First-principles data

In the lab, unstrained CeO2 (cubic fluorite, Fm-3m) shows a smallest direct gap of 3.27 eV (powder, UV-vis absorption). According to DFT (LDA), ceria (CeO₂) [No. 225] ([001] axis strained uniaxially by +1.5%) has a calculated minimum vertical band gap of 2.071 eV. At the DFT-HSE06 level, CaSnSeTe [No. 25] shows a calculated minimum vertical band gap of 0.694 eV. According to DFT (LDA), Ga₃PSb₂ [No. 44] has a calculated minimum vertical band gap of 0.189 eV. According to HISS+SOC, Li2BiSbSe4 [P2/m] (on the lattice of Li2BiSbS4) has a calculated minimum vertical band gap of 0.676 eV. According to DFT-HSE06, NaLiS [No. 129] has a calculated minimum vertical band gap of 4.217 eV. Experimentally, ZnMoO4 (P2/c) has a band gap of 3.17 eV (powder, diffuse reflectance). According to DFT-HSE06, ZnMoO₄ [No. 13] has a calculated minimum vertical band gap of 3.771 eV. Measurements on unstrained ZnGeN2 (Pna21) find a band gap of 3.2 eV. According to DFT-HSE06, orthorhombic ZnGeN₂ [No. 33] ([100] axis strained uniaxially by +1%) has a calculated minimum vertical band gap of 3.261 eV. According to TPSS, ScGa₂AlN₄ [No. 65] (under biaxial strain of +3% in the (010) plane) has a calculated minimum vertical band gap of 0.426 eV. According to TASK, KNaCs₂Se₂ [No. 99] has a calculated minimum vertical band gap of 3.998 eV. At the DSH level, CdHg₂Zn₂S₅ [No. 119] (cell parameters taken from CdHg₂Zn₂Se₅) shows a calculated minimum vertical band gap of 1.492 eV. According to HISS+SOC, LuSc₃S₄F₄ [No. 107] ((110)-plane biaxial strain: +2.25%, cell clamped out of plane) has a calculated minimum vertical band gap of 2.212 eV, an energy difference ΔE with respect to the unstrained lattice of 11.78 meV per atom and an average in-plane stress (tensile positive) of 5.511 GPa. According to DFT-HSE06, CsKCdO2 [C2/m] has a calculated minimum vertical band gap of 2.579 eV.